hexagonal NiPtCo<sub>6</sub> (#187), under uniaxial strain of +1.6% in the [0001] direction
functional: PBEsol
density of states within about 0.2 eV of the Fermi energy: 0.706 states/eV per atom
spin polarization ratio near the Fermi energy: -54.69 %
maximum site-projected spin moment: 1.693 μB
E(ε) − E(0): 3.214 meV per atom
σ (uniaxial, tension positive): 5.929 GPa

monoclinic NiCo<sub>4</sub>Rh (#8)
functional: PET-OMat-S (machine-learned potential)
lowest zone-center optical phonon frequency (negative if imaginary): 118.6 cm^-1

Ti2CN (R-3m), -2.4% uniaxial strain along [1-100]
functional: PBE
mean lateral strain ε<sub>lat</sub>: 0.533 %

tetragonal ScTiLa<sub>2</sub>O<sub>6</sub> (#123)
functional: SevenNet-0 (machine-learned potential)
c<sub>44</sub>: 45.60 GPa

trigonal TiTl<sub>2</sub>F<sub>6</sub> (#164)
functional: LDA
volume: 15 Å³/atom

trigonal NbWS<sub>2</sub>Se<sub>2</sub> (#156), ε<sub>biax</sub> = -1.5% in the (0001) plane
functional: optB88-vdW
calculated band-gap energy: 0.0 eV

monoclinic Mo<sub>4</sub>S<sub>3</sub>Se<sub>4</sub>Te (#8), under uniaxial strain of +0.8% in the [010] direction
functional: PET-MAD-S 1.6+D3(BJ) (machine-learned potential)
volume: 20 Å³/atom

orthorhombic Ni<sub>3</sub>Co<sub>3</sub>Fe<sub>2</sub> (#26)
functional: EAM (force field)
isotropic shear modulus μ (Hill approximation): 60.58 GPa
VRH-averaged elastic modulus E: 161.4 GPa
Poisson's ratio (Voigt–Reuss–Hill average): 0.332
longitudinal wave velocity of the polycrystalline aggregate: 5.285 km s⁻¹
transverse sound velocity v<sub>t</sub> of the polycrystalline aggregate: 2.650 km s⁻¹
Debye temperature (elastic): 395.8 K

hexagonal NbSeS (#187)
functional: MACE-MPA-0 (machine-learned potential)
remark: doubtful: it includes the strain energy of another functional's geometry
enthalpy of formation: -0.9 eV atom⁻¹

beta-Ti
functional: PBE
remark: doubtful: it includes the strain energy of another functional's geometry
E − E<sub>hcp</sub>: 111.8 meV per atom

monoclinic ordered AlP<sub>0.25</sub>As<sub>0.75</sub> (#8)
functional: PBEsol
calculated E<sub>g</sub>^dir: 1.689 eV

hexagonal VBiS<sub>4</sub> (#187)
functional: PBE
net magnetic moment μ: 0.1 μB/atom

orthorhombic Zn<sub>3</sub>Au<sub>3</sub>As<sub>2</sub> (#25)
functional: PBE
calculated band-gap energy: 0.0 eV

trigonal ordered MoS<sub>0.25</sub>Se<sub>1.75</sub> (#156), ε<sub>biax</sub> = +1% in the (0001) plane
functional: PET-OMat-S+D3(BJ) (machine-learned potential)
E(ε) − E(0): 2.660 meV per atom
average in-plane stress (σ<sub>xx</sub> + σ<sub>yy</sub>)/2 (tensile > 0): 2.138 GPa

hexagonal Tl<sub>3</sub>ClBr<sub>2</sub> (#187), (0001)-plane biaxial strain: +2.4%, cell clamped out of plane
functional: rSCAN
orientationally averaged effective hole mass (harmonic average): 0.483 mₑ

orthorhombic AuLiS (#70)
functional: PBE+D3(BJ)
volume: 18 Å³/atom
experiment: volume 18.69 Å³/atom (153 K, diffraction)